MACE-MPA-0 (machine-learned potential) gives Mo3Se4 (R-3) a volume of 22.4 Å³ per atom. Experiment gives Mo3Se4 (R-3) a volume of 21.06 Å³/atom (diffraction).